{"compound": "Sb4S5", "space_group": "P21", "system": "under an applied pressure of 1 GPa", "method": "r2SCAN+D3(BJ)", "remark": "without LO-TO splitting", "ω_max(Γ) [cm^-1]": 357}
{"compound": "Cs3TeF", "space_group": "Pm-3m", "method": "WC", "calculated E_gap [eV]": 2.09}
{"compound": "YRhAuAg", "space_group": "Pmmm", "method": "HSE06 hybrid DFT", "calculated E_gap [eV]": 0.00}
{"compound": "In2BP2Sb", "space_group": "P3m1", "method": "HSE06 hybrid DFT", "volume [Å^3/atom]": 23.6}
{"compound": "delafossite CuGaO2", "space_group": "R-3m", "method": "N12", "calculated E_gap [eV]": 1.23, "experiment": "band gap = 2.55 eV (powder, optical absorption)"}
{"compound": "Zn4S2SeTe", "space_group": "Pm", "system": "-1.6% uniaxial strain along [100]", "method": "WC", "calculated minimum direct energy gap [eV]": 0.890}
{"compound": "V2NbFe", "space_group": "P4/mmm", "method": "MACE-MPA-0 (machine-learned potential)", "remark": "without LO-TO splitting", "ω_max(Γ) [cm^-1]": 257}
{"compound": "cubic double perovskite Sr2AlTaO6", "system": "under an applied pressure of 5 GPa", "method": "HSE06 hybrid DFT", "unit-cell parameter a [Å]": 7.720, "crystallographic density Dx [g/cm³]": 6.919, "mean distance to the closest neighbouring atom [Å]": 2.068, "smallest first-neighbour distance of strontium [Å]": 2.729, "distance from Sr to its farthest first-shell neighbor [Å]": 2.729, "ΔV/V0 [%]": -2.485, "experiment": "Sr2AlTaO6 (Fm-3m) at ambient pressure: a = 7.795 Å (polycrystal)"}